Calculated properties

Compound	Space group	Case	Functional	Calculated VBM–CBM gap [eV]	measured
Pb4MgSe4S	I4	-	HSE06	1.42	-
Sr4CaO5	I4/m	(001) surface, 7.6 Å film	N12-SX	3.32	-
AgInBi	No. 71	-	r²SCAN	0.00	-
ZnIn2S4	R3m	-	HSE12	1.40	ZnIn2S4 (hexagonal, P63mc): band gap = 2.5 eV (powder, 300 K, UV-Vis diffuse reflectance)